Simulation summary

pyrite-type SnO<sub>2</sub> (#205) by PET-OMAD-S (machine-learned potential) → volume per atom 11.1 Å³ per atom [experiment: SnO2 (P42/mnm): volume 11.92 Å³/atom (diffraction)]
orthorhombic ordered Sn<sub>0.5</sub>Ge<sub>0.5</sub>Se (#26), ultrathin sheet, layer count 3 by rev-vdW-DF2 → computed E<sub>gap</sub> 0.49 eV
cubic diamond (C), (111) surface, H-terminated 4.1 Å slab by GGA-PBE → EA 0.31 eV
tetragonal GaSb(100) (#119), slab thickness = 5.4 Å by GGA-PBEsol (remark: doubtful) → electronic density of states near the Fermi level (within about 0.2 eV) 0.357 states/eV per atom
monoclinic FePdSi<sub>2</sub>(001) (#4), slab thickness = 14.0 Å by LDA (remark: doubtful) → computed E<sub>gap</sub> 0.00 eV
trigonal ordered GaSe<sub>0.5</sub>S<sub>0.5</sub> (#156), ultrathin sheet, layer count 2 by r²SCAN+D4 → EA 3.68 eV
trigonal Cs<sub>2</sub>PdC<sub>2</sub>(11-20) (#164), slab thickness = 11.5 Å by GGA-PBE → average nearest-neighbour interatomic distance 2.164 Å, geometric slab thickness excluding atomic radii 8.900 Å, shortest interatomic distance 1.272 Å
LaTaN2F2 (Cmc21), (110) surface, 7.5 Å film by GGA-PBE → computed min. direct gap 2.734 eV
orthorhombic TiSnAs<sub>2</sub>Te<sub>2</sub> (#44) by GGA-PBE → volume per atom 24.0 Å³ per atom
CdCl<sub>2</sub>, S dopant on a Cl site in a sheet, 1-in-24 replacement by PET-OMat-S (machine-learned potential) → substitution energy 2.22 eV
2H-WSSe (#186), ultrathin sheet, layer count 3 by LDA (remark: doubtful) → EA 3.64 eV
trigonal La<sub>2</sub>Y<sub>2</sub>Lu<sub>2</sub>O<sub>9</sub> (#156), neutral Lu-on-La antisite (site 2 of 2), pure-element reservoirs, 45-atom supercell by GGA-PBE → formation energy E<sub>f</sub> -0.37 eV
HfTaNbC3 (I4mm), (110) surface, 9.1 Å film by GGA-PBE → surface energy γ 1.42 J/m²
orthorhombic ordered Ge<sub>0.5</sub>Si<sub>0.5</sub>O<sub>2</sub>(010) (#65), slab thickness = 6.1 Å by HSE06@PBE → VBM depth below vacuum 9.34 eV
rhombohedral ordered Sn<sub>0.5</sub>Ge<sub>0.25</sub>Si<sub>0.25</sub>(11-20) (#160), H-terminated 4.3 Å slab by r²SCAN+D3(BJ) (remark: doubtful: it includes the strain energy of another functional's geometry) → γ (relative to bulk and molecular H<sub>2</sub>) 0.431 J/m²
monoclinic InAl<sub>2</sub>AsBi<sub>2</sub> (#8) by LAK → computed E<sub>gap</sub> 0.00 eV
hexagonal YPt<sub>5</sub> (#191) by GGA-PBEsol → volume per atom 17.7 Å³ per atom
zinc-blende CuCl(110) (#216), slab thickness = 3.8 Å by r²SCAN+D3(BJ) → VBM depth below vacuum 4.80 eV
rhombohedral ordered CdS<sub>0.5</sub>Se<sub>0.5</sub>(11-20) (#160), slab thickness = 6.3 Å by PBE+D3(BJ) → EA 4.02 eV
BiSb3O4Br4, Si substituting for Sb (site 2 of 2) in a sheet, 1 in 6 by r²SCAN (remark: doubtful) → electron work function 4.58 eV
tetragonal KIn<sub>4</sub>(100) (#139), slab thickness = 4.9 Å by MACE-MPA-0 (machine-learned potential) → surface energy γ 0.37 J/m²
triclinic Na<sub>2</sub>LiNi<sub>3</sub>O<sub>6</sub>(001) (#2), slab thickness = 6.2 Å by GGA-PBE (remark: doubtful: it includes the strain energy of another functional's geometry) → surface energy γ 0.44 J/m²
trigonal H<sub>2</sub>FeO<sub>2</sub> (#164), ultrathin sheet, layer count 3 by r²SCAN+rVV10 → EA 0.99 eV
Pt2S2SeTe (P3m1) by LDA → electronic density of states near the Fermi level (within about 0.2 eV) 0.273 states/eV per atom
rock-salt SnTe(001), slab thickness = 12.8 Å by GGA-PBE → VBM depth below vacuum 4.09 eV
rhombohedral Co<sub>3</sub>PtGeSi<sub>3</sub> (#146) by GGA-PBE → enthalpy of formation -0.40 eV/atom
Al2SeS, sheet by r²SCAN → EA 3.87 eV
4H-Ge (P63/mmc), (0001) surface, 20.0 Å film, hydrogen-capped by PET-OMAD-S (machine-learned potential) → γ (relative to bulk and molecular H<sub>2</sub>) 0.272 J/m²
rhombohedral ordered Ge<sub>0.5</sub>Si<sub>0.5</sub>C (#160), neutral Ge-on-C antisite (next to 1 Ge and 3 Si), pure-element reservoirs, 28-atom supercell by PBE+D3(BJ) (remark: doubtful: it includes the strain energy of another functional's geometry) → formation energy E<sub>f</sub> 2.58 eV
cubic Mg<sub>4</sub>AgAu<sub>3</sub> (#229) by GGA-PBEsol → bulk modulus B 89 GPa
monoclinic MgCd<sub>3</sub>S<sub>2</sub>Se<sub>2</sub>(010) (#8), slab thickness = 10.5 Å by GGA-PBEsol → average nearest-neighbour interatomic distance 2.488 Å, geometric slab thickness excluding atomic radii 8.970 Å, shortest interatomic distance 2.372 Å
Zr3Ta2C5 (R-3m), (100) surface, 11.2 Å film by GGA-PBEsol → electronic density of states near the Fermi level (within about 0.2 eV) 0.475 states/eV per atom